With GGA-PBEsol, we obtain for tetragonal Zr₅S₄ (I4/m) (+0.75% (001) biaxial strain) a volume of 20.1 Å³ per atom. Calculations on tetragonal Ca₄Au₃Sb (I4/mmm) with BEEF-vdW yield a volume of 26.2 Å³ per atom. With TM, we obtain for cubic Be₅Fe (F4̄3m) ([001] axis strained uniaxially by +1.5%) a volume of 8.2 Å³ per atom. Calculations on Sn4Pb2STe5 (P3m1) with HSE06 yield a volume of 31.5 Å³ per atom. Calculations on orthorhombic FeCo₇ (Fmmm) with MEAM (force field) yield a volume of 11.2 Å³ per atom. With vdW-DF, we obtain for rhombohedral AsCl₃ (arsenic trichloride) (R3̄) (P = 3 GPa) a volume of 26.3 Å³ per atom. Calculations on tetragonal Ti₂Rh (I4/mmm) with LDA yield a volume of 14.4 Å³ per atom. Calculations on monoclinic Na₆CdSn₂ (C2/m) (P = 6 GPa) with LDA yield a volume of 21.6 Å³ per atom. Calculations on tetragonal Pt₄Ni₅ (I4/mmm) (-0.8% (001) biaxial strain) with SevenNet-l3i5 (machine-learned potential) yield a volume of 13.0 Å³ per atom. With PET-OMAD-S (machine-learned potential), we obtain for BaPbTe2 (P4/mmm) a volume of 38.0 Å³ per atom. Calculations on tetragonal Ru₂CoNiAl₄ (P4mm) with vdW-DF3-opt1 yield a volume of 12.5 Å³ per atom. With rVV10, we obtain for C2Cl4N3P (Cmcm) (at 4 GPa) a volume of 16.4 Å³ per atom. Calculations on tetragonal Pb₄Ga₄GeS₁₂ (P4̄2₁c) (+3.6% (001) biaxial strain) with HSE06 yield a volume of 25.8 Å³ per atom. Experimentally, unstrained Pb4Ga4GeS12 (P-421c) has a volume of 23.43 Å³/atom (293 K, diffraction). Calculations on tetragonal Mg₃Sn₂ZnO₆ (P4mm) with HSE06+D3 yield a volume of 16.3 Å³ per atom. Calculations on trigonal Ti₃STe₅ (P3m1) with r²SCAN+D3(BJ) yield a volume of 25.8 Å³ per atom. With SevenNet-l3i5 (machine-learned potential), we obtain for monoclinic FePd₂Ni (P2/m) a volume of 13.7 Å³ per atom.